Task: estimate the PW91 result for rubidium aluminate (space group No. 227).
Answer: computed band gap E_g 3.5 eV

Task: estimate the HSE06@PBE result for NaBaZrBiO₆ (space group No. 216).
Answer: computed smallest direct gap 2.889 eV

Task: estimate the DFT-PBE result for La₂YAlO₆ (space group No. 123) (lattice fixed to that of La₂RuAlO₆).
Answer: computed smallest direct gap 1.185 eV

Task: estimate the hybrid DFT (HSE06) result for Ga₂GeSiO₇ (space group No. 8).
Answer: computed band gap E_g 4.8 eV

Q: What does DFT (r2SCAN) give for ordered AlTe₀.₅S₀.₅ (space group No. 69)?
A: The E_f is -0.4 eV/atom.

Q: What does DFT-PBEsol give for FeMn₃Si₄ (space group No. 146)?
A: The cell volume per atom is 11 Å³/atom.

Q: What does hybrid DFT (HSE06) give for an isolated sheet of gallium monosulfide?
A: The computed smallest direct gap is 3.226 eV.

Task: estimate the DFT-PBE result for SbRuO3 (space group P4mm) (remark: doubtful: it includes the strain energy of another functional's geometry).
Answer: E_f -0.7 eV/atom

Q: What does DFT-PBE give for Zn₂HfSnO₆ (space group No. 146) (-2% (0001) biaxial strain)?
A: The energy relative to the unstrained structure is 9.832 meV/atom and the average in-plane stress (tensile positive) is -6.699 GPa.

Q: What does DFT-PBEsol give for Sr₃HfZr₂O₉ (space group No. 123) (ε = +2% along [001], all other strain components zero)?
A: The hole effective mass m_h* harmonically averaged over directions is 1.290 m₀, the energy relative to the unstrained structure is 5.415 meV/atom and the σ (uniaxial, tension positive) is 6.334 GPa.

Q: What does DFT-PBE give for Hf3Ti5N8 (space group P4mm)?
A: The E_f is -1.7 eV/atom.

Task: estimate the GW (G₀W₀@PBE) result for zinc-blende CuCl (space group F-43m).
Answer: computed smallest direct gap 1.692 eV
Experimentally, it has a band gap of 3.3 eV (approximate).

Q: What does DFT-PBEsol give for ditantalum silicide (space group No. 140)?
A: The lattice constant a is 6.141 Å, the cell length c is 5.038 Å, the theoretical density is 13.63 g/cc and the mean nearest-neighbour (NN) spacing is 2.587 Å.
Experiment gives it a = 6.157 Å (tetragonal) and a density of 13.554 g/cm³ (X-ray).

Q: What does SevenNet-l3i5 (machine-learned potential) give for Nb₂Al₃C₄ (space group No. 194)?
A: The cell volume per atom is 11 Å³/atom.

Q: What does DFT-PBEsol give for Ag₅CuSn₂ (space group No. 25) (under uniaxial strain of +0.75% in the [100] direction)?
A: The cell volume per atom is 18 Å³/atom.

Task: estimate the RPBE result for an isolated sheet of Hf₃S₅Se.
Answer: electron affinity χ 4.9 eV

Q: What does PET-MAD-S 1.6 (machine-learned potential) give for GeSi₂ (space group No. 164)?
A: The cell volume per atom is 21 Å³/atom.

Task: estimate the GFN1-xTB (tight binding) result for rutile (titania) (under uniaxial strain of +1% in the [100] direction).
Answer: cell volume per atom 9 Å³/atom
Measurements on unstrained TiO2 (P42/mnm) find a volume of 10.41 Å³/atom (diffraction).

Task: estimate the DFT-PBEsol result for anti-CdI2-type ditantalum carbide ((0001) plane strained biaxially by +2%, remaining dimensions unchanged).
Answer: mean nearest-neighbour (NN) spacing 2.204 Å, minimum first-shell distance around C 2.204 Å and distance from C to its farthest first-shell neighbor 2.204 Å

Task: estimate the PBE0@PBE result for CsTlCl2 (space group P-3m1).
Answer: computed band gap E_g 5.3 eV

Q: What does DFT-PBE give for MnFe₄Ni₅ (space group No. 10)?
A: The near-Fermi-level density of states (DOS, window half-width ≈ 0.2 eV) is 0.836 states/eV per atom, the spin polarization near the Fermi level is 5.11 % and the largest local magnetic moment (spin contribution) is 2.541 μ_B.

Q: What does DFT-PBE give for zinc-blende cadmium(II) sulfide (space group No. 216) (-0.5% (110) biaxial strain)?
A: The cell volume per atom is 26 Å³/atom.
In the lab, unstrained CdS (F-43m) shows a volume of 24.81 Å³/atom (diffraction).

Q: What does PBE+D3(BJ) give for HfMoS4 (space group P-6m2)?
A: The lowest zone-centre optic mode frequency (negative when imaginary) is 24.43 cm⁻¹.

Task: estimate the HSE06@PBE result for InGa3Al3P7 (space group Cm).
Answer: computed smallest direct gap 2.343 eV